First-principles data

When rhombohedral YAuSTe [#166] is calculated with PET-OMAD-S (machine-learned potential), the VRH shear modulus G is 12.01 GPa, the polycrystalline Young's modulus (Hill) is 33.99 GPa, the elastic modulus C11 is 83.23 GPa, the elastic modulus C12 is 71.78 GPa, the elastic modulus C13 is 47.81 GPa and the elastic modulus C33 is 96.44 GPa.

When rhombohedral InGa3TiSb5 [#160] is calculated with PET-OMat-S (machine-learned potential), the VRH shear modulus G is 14.68 GPa, the polycrystalline Young's modulus (Hill) is 39.37 GPa, the elastic modulus C11 is 62.47 GPa, the elastic modulus C12 is 26.11 GPa, the elastic modulus C13 is 30.09 GPa and the elastic modulus C33 is 75.54 GPa.

We ran PBEsol on monoclinic BaBi2S2O4 [#5] and found that its VRH shear modulus G is 23.86 GPa, its polycrystalline Young's modulus (Hill) is 63.03 GPa, its highest Gamma-point phonon wavenumber of the calculated cell is 522.9 cm-1, its BaBi2O6–BaBi2S6 mixing energy (P-31m endmembers as reference) is -8.867 meV/atom, its VRH Poisson's ratio is 0.321 and its longitudinal sound speed in the polycrystalline material is 3.797 km/s.

We ran SevenNet-0 (machine-learned potential) on Rb2K2Na4SeS3 [I4mm] and found that its VRH shear modulus G is 10.36 GPa, its polycrystalline Young's modulus (Hill) is 26.53 GPa, its highest Gamma-point phonon wavenumber of the calculated cell is 200.9 cm-1, its RbKNa2Se2–RbKNa2S2 mixing energy (P4mm endmembers as reference) is 3.492 meV/atom, its VRH Poisson's ratio is 0.281 and its longitudinal sound speed in the polycrystalline material is 3.694 km/s.

When monoclinic Nb2O5 [#12] is calculated with PET-OMAD-S (machine-learned potential) (remark: doubtful: a label or description may not fit the structure that was computed), the VRH shear modulus G is 21.56 GPa and the polycrystalline Young's modulus (Hill) is 57.63 GPa. As measured, Nb2O5 (P2/m) has a shear modulus of 58.5 GPa (polycrystal, 295 K, sonic resonance). As measured, Nb2O5 (phase not stated) has a Young's modulus of 150 GPa (ceramic, 293 K, hot pressed, approximate).

When orthorhombic Ta2Ti2CN [#44] is calculated with PET-OMat-S (machine-learned potential), the VRH shear modulus G is 66.79 GPa, the polycrystalline Young's modulus (Hill) is 177.9 GPa, the VRH Poisson's ratio is 0.332, the longitudinal sound speed in the polycrystalline material is 5.180 km/s, the transverse acoustic velocity vT in polycrystalline form is 2.601 km/s and the Debye characteristic temperature from elastic data is 364.2 K.

We ran MACE-MPA-0 (machine-learned potential) on tetragonal Zr8Fe3Ni [#89] and found that its VRH shear modulus G is 21.08 GPa, its polycrystalline Young's modulus (Hill) is 59.56 GPa, its highest Gamma-point phonon wavenumber of the calculated cell is 230.6 cm-1, its Zr2Ni–Zr2Fe mixing energy (I4/mcm endmembers as reference) is 0.965 meV/atom, its VRH Poisson's ratio is 0.413 and its longitudinal sound speed in the polycrystalline material is 4.470 km/s.

When Ga3AlAs3Sb [R3m] is calculated with PBEsol, the VRH shear modulus G is 37.50 GPa, the polycrystalline Young's modulus (Hill) is 94.12 GPa, the elastic modulus C11 is 119.9 GPa, the elastic modulus C12 is 39.40 GPa, the elastic modulus C13 is 31.85 GPa and the elastic modulus C33 is 130.3 GPa.

When tetragonal Ti2VZn [#123] is calculated with MACE-MPA-0 (machine-learned potential), the VRH shear modulus G is 45.99 GPa, the polycrystalline Young's modulus (Hill) is 119.5 GPa, the elastic modulus C11 is 140.2 GPa, the elastic modulus C12 is 80.84 GPa, the elastic modulus C13 is 73.73 GPa and the elastic modulus C33 is 158.8 GPa.

We ran rVV10 on trigonal In2GeSb2Te7 [#164] and found that its VRH shear modulus G is 14.29 GPa, its polycrystalline Young's modulus (Hill) is 37.72 GPa, its elastic modulus C11 is 62.69 GPa, its elastic modulus C12 is 26.77 GPa, its elastic modulus C13 is 24.58 GPa and its elastic modulus C33 is 43.43 GPa.

When tetragonal V2Mn3Al [#123] is calculated with PET-OMat-S (machine-learned potential), the VRH shear modulus G is 97.09 GPa, the polycrystalline Young's modulus (Hill) is 238.3 GPa, the elastic modulus C11 is 288.4 GPa, the elastic modulus C12 is 64.80 GPa, the elastic modulus C13 is 75.69 GPa and the elastic modulus C33 is 301.2 GPa.

When CdPbC4N4S4 [C2] is calculated with PBEsol, the VRH shear modulus G is 5.06 GPa, the polycrystalline Young's modulus (Hill) is 13.21 GPa, the VRH Poisson's ratio is 0.305, the longitudinal sound speed in the polycrystalline material is 2.344 km/s and the transverse acoustic velocity vT in polycrystalline form is 1.240 km/s.

When monoclinic Sr2ZrSnO6 [#12] is calculated with MACE-MPA-0 (machine-learned potential), the VRH shear modulus G is 75.48 GPa, the polycrystalline Young's modulus (Hill) is 193.0 GPa, the VRH Poisson's ratio is 0.279, the longitudinal sound speed in the polycrystalline material is 6.573 km/s, the transverse acoustic velocity vT in polycrystalline form is 3.642 km/s and the Debye characteristic temperature from elastic data is 500.7 K.

We ran PET-OMAD-S (machine-learned potential) on Sc2CSe [P63/mmc] and found that its VRH shear modulus G is 84.45 GPa, its polycrystalline Young's modulus (Hill) is 203.2 GPa, its elastic modulus C11 is 217.7 GPa, its elastic modulus C12 is 53.62 GPa, its elastic modulus C13 is 64.56 GPa and its elastic modulus C33 is 225.7 GPa.

When rhombohedral BeHg4S3Te2 [#160] is calculated with PET-MAD-S 1.6 (machine-learned potential), the VRH shear modulus G is 15.86 GPa, the polycrystalline Young's modulus (Hill) is 43.03 GPa, the elastic modulus C11 is 69.42 GPa, the elastic modulus C12 is 39.03 GPa, the elastic modulus C13 is 35.72 GPa and the elastic modulus C33 is 92.33 GPa.

We ran PBEsol on orthorhombic SnSi2Ge3 [#44] and found that its VRH shear modulus G is 46.99 GPa, its polycrystalline Young's modulus (Hill) is 115.2 GPa, its VRH Poisson's ratio is 0.225, its theoretical Vickers hardness (Hv, empirical model) is 7.096 GPa and its longitudinal sound speed in the polycrystalline material is 5.340 km/s.